Calculated properties

Within PBEsol, Pb3Se2Te in C2/c is found to have a volume of 30.1 Å^3/atom.
MgTiRuIr in F-43m was studied in PBEsol (remark: without LO-TO splitting), where its maximum zone-center phonon frequency (no LO-TO splitting) equals 349 cm⁻¹.
Within HSE06, TaTiGe in Fmmm (remark: without LO-TO splitting) is found to have a maximum zone-center phonon frequency (no LO-TO splitting) of 336 cm⁻¹.
1T-TiS2 (-1% uniaxial strain along [11-20]) was studied in LDA, where its volume equals 17.2 Å^3/atom. Experiment gives unstrained TiS2 (P-3m1) a volume of 18.96 Å³/atom (diffraction).